DFT results

Task: estimate the PBEsol+D3(BJ) result for the (11-20) surface of CuPt-ordered Ga2PAs (R3m) (5.9 Å film).
Answer: ionisation energy 5.22 eV

Experiment gives CsNiCl3 (P63/mmc) an optical gap of 3.51 eV (powder, diffuse reflectance).
Task: estimate the DFT-HSE06 result for CsNiCl3 (cesium nickel chloride) (#194) (remark: doubtful).
Answer: calculated largest E_g near the Fermi energy 4.115 eV

Q: What does DFT-r2SCAN give for the (001) surface plane of cubic vanadium carbide (4.1 Å film)?
A: The density of states within about 0.2 eV of the Fermi energy is 0.483 states/eV per atom.

Task: estimate the r2SCAN+D3(BJ) result for the (100) surface of In2AlSb2As (Imm2) (4.4 Å film) (remark: doubtful: it includes the strain energy of another functional's geometry).
Answer: surface energy 0.53 J/m²